Simulation summary

- ilmenite nickel titanate: vdW-DF-cx (remark: in its own antiferromagnetic order) magnetic moment 0.00 μB/atom [experimental value: saturation moment per atom 0.446 μB (in a saturating field, 1.5 K, pulsed-field magnetisation)]
- cubic perovskite thallium manganese chloride: r²SCANh (remark: in its own antiferromagnetic order) magnetic moment 0.00 μB/atom
- chromium(III) sulfate in #148: vdW-DF2 (remark: in its own antiferromagnetic order) magnetic moment 0.00 μB/atom
- magnetoplumbite-type barium hexaferrite: rVV10 magnetic moment 0.50 μB/atom [experimental value: saturation moment per atom 0.625 μB (M-type hexagonal ferrite (magnetoplumbite), 0 K)]
- cerium dialuminide in #227: vdW-DF3-opt2 magnetic moment 0.30 μB/atom
- BaCuB2O5 in C2: PBEsol (remark: in its own antiferromagnetic order) magnetic moment 0.00 μB/atom
- Ti2Ga in P63/mmc: optB86b-vdW magnetic moment 0.00 μB/atom
- MnGeAs2 in I-42d: rVV10 (remark: in its own antiferromagnetic order) magnetic moment 0.00 μB/atom
- Na2IrO3 in C2/m: LDA magnetic moment 0.17 μB/atom
- MgZn2-type ScOs2: PBE+D3 magnetic moment 0.00 μB/atom
- KYbSiS4 in P21: PBE magnetic moment 0.14 μB/atom
- manganese orthosilicate in #62: r²SCAN+D3 (remark: D3 may have made this false; in its own antiferromagnetic order) magnetic moment 0.00 μB/atom
- C40 VSi2 in P6422: r²SCAN magnetic moment 0.00 μB/atom
- cubic nickel diselenide: BLYP (remark: in its own antiferromagnetic order) magnetic moment 0.00 μB/atom
- Magnéli phase tetratitanium heptoxide: vdW-DF3-opt2 magnetic moment 0.07 μB/atom
- Y2Fe14B in P42/mnm: HSE06 magnetic moment 2.13 μB/atom [experimental value: saturation moment per atom 1.79 μB]
- antiperovskite tetrairon nitride: vdW-DF2 magnetic moment 2.03 μB/atom [experimental value: saturation moment per atom 1.78 μB (0 K, absolute saturation)]
- inverse Heusler Fe2CoGa: BEEF-vdW magnetic moment 1.44 μB/atom [experimental value: Fe2CoGa (L2_1, Fm-3m): saturation moment per atom 1.27 μB]
- CoB in Pnma: revPBE+D3 magnetic moment 0.00 μB/atom
- L12 LuPt3 in Pm-3m: r²SCAN0 magnetic moment 0.03 μB/atom
- gillespite I (BaFeSi4O10): HSEsol (remark: in its own antiferromagnetic order) magnetic moment 0.00 μB/atom
- MoPt2-type VPt2: optB88-vdW magnetic moment 0.00 μB/atom
- β-iron selenide in #129: BEEF-vdW (remark: in its own antiferromagnetic order) magnetic moment 0.00 μB/atom
- KYbW2O8 in C2/c: vdW-DF2 (remark: in its own antiferromagnetic order) magnetic moment 0.00 μB/atom